First-principles data

With GGA-PBEsol, we obtain for a (100)-oriented surface of Sn1 Zr2 in No. 129 (slab thickness = 6.1 Å) a work function of 3.62 eV. Calculations on a (010)-oriented surface of Au1 Sc1 Y2 in No. 44 (slab thickness = 5.1 Å) with MS-B86bl yield a work function of 3.13 eV. With GGA-PBEsol, we obtain for a film with its surfaces parallel to the (100) planes of Mo1 Ni1 Ru2 (~8 Å thick ({11-20} of the parent hexagonal lattice), outermost Ni replaced by Cu) a work function of 4.46 eV. With GGA-PBEsol, we obtain for a (10-10)-oriented surface of Ga2 Mg1 Ni2 Y1 in No. 164 (slab thickness = 10.8 Å) a work function of 4.47 eV. With HSE12, we obtain for a (11-20)-oriented surface of C2 N2 Nb1 Zr3 in No. 166 (slab thickness = 8.1 Å) a work function of 2.81 eV. With HSE06, we obtain for a film with its surfaces parallel to the (010) planes of As1 Sc1 Te1 (roughly 8 angstroms thick, using the ordered phase's crystallographic axes, outermost arsenic atoms replaced by bismuth) (remark: doubtful: this k-mesh is coarse for a metal) a work function of 4.30 eV. Calculations on a film with its surfaces parallel to the (001) planes of Au1 Ta4 (~11 Å thick ({110} of the parent cubic lattice)) with GGA-PBEsol yield a work function of 4.84 eV. Calculations on a (100)-oriented surface of Mo1 Nb6 in No. 12 (slab thickness = 10.2 Å) with r²SCAN yield a work function of 3.94 eV. With r²SCAN, we obtain for the (11-20) surface of CaIrGaAl in R3m (8.5 Å film) a work function of 4.07 eV. With r²SCAN, we obtain for a (110)-oriented surface of Au1 La1 Sn1 in No. 216 (slab thickness = 12.2 Å) a work function of 3.45 eV. With r²SCAN, we obtain for the (10-10) surface of FeB4 in P63/mmc (9.9 Å film) a work function of 5.18 eV. With r²SCAN+SOC, we obtain for a (001)-oriented surface of Np1 Si1 in No. 63 (slab thickness = 17.0 Å) a work function of 4.17 eV. Calculations on a (100)-oriented surface of La1 Mg2 Zn2 in No. 139 (slab thickness = 6.5 Å) with GGA-PBEsol yield a work function of 3.36 eV. With HSE06, we obtain for the (100) surface of Pt8PdAl2 in C2/m (13.3 Å film) a work function of 4.91 eV. With rev-vdW-DF2, we obtain for the (100) surface of ScHfSn in P4/nmm (10.5 Å film) a work function of 3.92 eV. With r²SCAN+D3(BJ)-ATM, we obtain for a (100)-oriented surface of Al1 Pd2 Sc1 Sr1 in No. 119 (slab thickness = 6.4 Å) a work function of 3.51 eV. With vdW-DF2, we obtain for a (0001)-oriented surface of Ir1 Pt3 Sb8 in No. 148 (slab thickness = 7.5 Å) a work function of 4.53 eV. With GGA-PBEsol, we obtain for the (001) surface of Au8ZnAl2 in P-1 (19.8 Å film) (remark: doubtful: the cells may differ in a second way, such as a distortion that only some of them made, so their differences needn't come from the stated change) a work function of 4.96 eV. With GGA-PBEsol, we obtain for a (10-10)-oriented surface of Al1 Co3 Hf2 in No. 194 (slab thickness = 8.7 Å) a work function of 3.95 eV. Calculations on a (111)-oriented surface of antifluorite K2IrBr6 (slab thickness = 17.6 Å) with LDA yield a work function of 6.00 eV. Calculations on a (110)-oriented surface of Al2 Mn1 Pd1 in No. 123 (slab thickness = 4.0 Å) with optB86b-vdW+SOC yield a work function of 4.73 eV. Calculations on a (10-10)-oriented surface of Al3 Ca3 Ir1 Si2 in No. 189 (slab thickness = 17.8 Å) with HSE06 yield a work function of 2.88 eV. Calculations on the (110) surface of LaYNi2Ge4 in Amm2 (7.4 Å film) with r²SCAN yield a work function of 3.79 eV. Calculations on a (010)-oriented surface of Au1 Ca4 N2 Sn1 in No. 38 (slab thickness = 7.0 Å) with HSEsol yield a work function of 2.94 eV. As measured, the (001) surface of TaC (Fm-3m) has a work function of 4.3 eV ((001) face, experiment quoted from Aizawa). With LDA, we obtain for a (001)-oriented surface of rock-salt TaC (slab thickness = 8.9 Å) a work function of 3.95 eV. With PBEsol+SOC, we obtain for the (101) surface of PuIn in P4/mmm (10.5 Å film) a work function of 3.64 eV. Calculations on the (100) surface of RuWO5 in Pmma (9.6 Å film) with mBEEF yield a work function of 4.79 eV. With r²SCAN+SOC, we obtain for a (11-20)-oriented surface of C1 Mo1 Ti1 in No. 160 (slab thickness = 4.5 Å) a work function of 3.54 eV. With HSE06, we obtain for a (110)-oriented surface of Cu1 Hf1 Rh1 Zn1 in No. 216 (slab thickness = 10.9 Å) a work function of 4.21 eV. With r²SCAN, we obtain for a free-standing 2D crystal of Hf2 Se6 Ta1 a work function of 5.02 eV. Calculations on the (100) surface of Sc3GeN in P4/mbm (9.1 Å film) with r²SCAN+SOC yield a work function of 2.59 eV. Calculations on a (101)-oriented surface of Ba2 Bi1 Cu3 O6 in No. 123 (slab thickness = 11.0 Å) with TM yield a work function of 3.39 eV.